Simulation summary

MVS gives Mn5Mo3 (P4/mmm) (remark: doubtful) a mean density of states in a window of roughly ±0.2 eV centred on E_F of 0.927 states/eV per atom, a spin polarization P close to the Fermi level of -6.27 % and a largest local spin magnetic moment μ_spin of 2.861 μB.
TASK gives Cr2ScSi2 (I4/mmm) (remark: not the ground state; doubtful) a spin polarization P close to the Fermi level of 26.34 %.
MACE-MPA-0 (machine-learned potential) predicts that In5GaSb6 (C222) (+1% biaxial strain in the (010) plane) has an atomic volume of 35.2 Å³ per atom.
DFT-r2SCAN predicts that Cu7S5SeTe (R3m) (at 3 GPa) has an a of 3.618 angstrom, a cell length c of 66.47 angstrom, a theoretical density of 5.365 g/cm³, an average nearest-neighbour interatomic distance of 2.236 angstrom, a shortest Te–neighbor distance in the first coordination shell of 2.514 angstrom and a distance from tellurium to the furthest atom in its first coordination sphere of 2.548 angstrom.
N12 predicts that ordered Sn0.25Ge0.75Te (R-3m) has an atomic volume of 27.1 Å³ per atom.
SevenNet-0 (machine-learned potential) gives delafossite cuprous ferrite an atomic volume of 11.8 Å³ per atom. In experiments on CuFeO2 (R-3m), the volume is 11.41 Å³/atom (diffraction).
SevenNet-l3i5+D3(BJ) (machine-learned potential) gives In4GaBN6 (P3) a formation energy of -0.14 eV atom⁻¹.
SCAN predicts that Ba2SrPbTe4 (P2/m) has a theoretical band gap E_g of 2.27 eV.
DFT-HSE06 predicts that monoclinic aluminum niobate (ε_[010] = -0.75%, uniaxial) has a theoretical band gap E_g of 5.25 eV.
HSE06+D3 gives RuBi4I2 (I4/m) a theoretical band gap E_g of 1.05 eV.
DFT-HSE06 gives PdOsSc2 (P4/mmm) a mean density of states in a window of roughly ±0.2 eV centred on E_F of 0.218 states/eV per atom, a Hill shear modulus of 70.67 GPa, an aggregate Young's modulus Y (VRH) of 181.7 GPa, an elastic stiffness constant C11 of 265.1 GPa, an elastic stiffness constant C12 of 90.90 GPa and an elastic stiffness constant C13 of 86.33 GPa.
LAK gives cubic strontium titanate ([001]–[110] shear strain: +3%) an energy at which optical absorption first reaches 10 per micrometre of 3.207 eV, a reflectance at 589 nm of 17.93 %, a n at 589 nm of 2.469, an imaginary part of the refractive index at 589 nm of 0.000, a n at 193 nm of 1.634 and an imaginary part of the refractive index at 193 nm of 0.757. When unstrained SrTiO3 (Pm-3m) is measured, the refractive index is 2.49 (average index, visible).
MACE-MPA-0 (machine-learned potential) predicts that CuCo3LuC (P6/mmm) has a Hill shear modulus of 63.55 GPa, an aggregate Young's modulus Y (VRH) of 167.7 GPa, an elastic stiffness constant C11 of 232.6 GPa, an elastic stiffness constant C12 of 126.6 GPa, an elastic stiffness constant C13 of 95.99 GPa and an elastic stiffness constant C33 of 292.2 GPa.
DFT (LDA) predicts that Zr4C2AsO (R-3m) has a mean density of states in a window of roughly ±0.2 eV centred on E_F of 0.387 states/eV per atom.
DFT-PBEsol predicts that GaFe4Sc (F-43m) (parallel spin alignment) has a total magnetic moment per atom of 1.02 μ_B/atom.
DFT-PBEsol predicts that Zr3Ba4O10 (I4/mmm) has a formation energy of -3.31 eV atom⁻¹.
DFT-PBEsol gives Sn2InPd3Sb6 (R-3) an atomic volume of 24.1 Å³ per atom.
DFT-HSE06 gives ordered In0.8Ga0.2As (R-3m) a theoretical band gap E_g of 0.00 eV. Experiment gives In0.8Ga0.2As (alloy, zinc blende, F-43m) a band gap of 0.55 eV (film, 77 K, photoluminescence).
DFT-PBEsol predicts that Ba2AsBr (R-3m) has a Hill shear modulus of 15.80 GPa, an aggregate Young's modulus Y (VRH) of 39.92 GPa, an elastic stiffness constant C11 of 53.81 GPa, an elastic stiffness constant C12 of 17.36 GPa and an elastic stiffness constant C13 of 19.54 GPa.
HSEsol predicts that WO3 (tungsten trioxide) (Pbcn) ((001) biaxial strain, ε = -1%) has a theoretical direct band gap of 2.746 eV. Experimentally, unstrained WO3 (P21/c) has a smallest direct gap of 3.5 eV (direct optical gap, photoelectrochemical).
PBEsol+SOC gives In3Fe2 (P-3m1) (under biaxial strain of +2% in the (0001) plane, other dimensions fixed) a mean density of states in a window of roughly ±0.2 eV centred on E_F of 0.546 states/eV per atom, a largest local spin magnetic moment μ_spin of 2.295 μB and a largest absolute orbital contribution to an atom's magnetic moment of 0.105 μB.
r2SCAN+D3(BJ) gives NbS2 (niobium disulfide) (P-6m2) an atomic volume of 20.9 Å³ per atom.
MACE-MPA-0 (machine-learned potential) gives ZnMnBaF6 (P312) a bulk modulus B_0 of 55 GPa.
DFT-r2SCAN predicts that Ni4Ti3 (I4/mmm) has a formation energy of -0.33 eV atom⁻¹.
SevenNet-l3i5 (machine-learned potential) gives Nb7Ti (P4/mmm) (remark: without LO-TO splitting) a highest-frequency Γ mode without LO–TO splitting of 201 cm⁻¹.
DFT-PBEsol gives Pt2RuTiSi5 (P3m1) (uniaxial ε_[0001] = +1.5%, ε_⊥ = 0) a mean density of states in a window of roughly ±0.2 eV centred on E_F of 0.365 states/eV per atom, a strain energy E_s of 2.671 meV atom⁻¹ and a uniaxial normal stress (compression negative) of 3.889 GPa.
BEEF-vdW predicts that MnS6F2 (C2/m) (spin polarisation off) (remark: doubtful: it includes the strain energy of another functional's geometry) has a total energy relative to the ferromagnetically initialized calculation of 2388 meV per Mn atom.
DFT-PBEsol gives AlGaInScO6 (R3) a formation energy of -2.51 eV atom⁻¹.
MACE-MPA-0 (machine-learned potential) gives Sb4N6O (Pnnm) a formation energy of 0.57 eV atom⁻¹.
PBE+U gives NiMn2O2F5 (P-1) an atomic volume of 13.1 Å³ per atom.
SCAN+rVV10 predicts that Fe3Pt2Co3 (R-3m) has a mean density of states in a window of roughly ±0.2 eV centred on E_F of 0.654 states/eV per atom, a spin polarization P close to the Fermi level of -56.71 % and a largest local spin magnetic moment μ_spin of 3.119 μB.
vdW-DF3-opt1 predicts that Nb6HfP4 (P-6m2) has a mean density of states in a window of roughly ±0.4 eV centred on E_F of 0.727 states/eV per atom.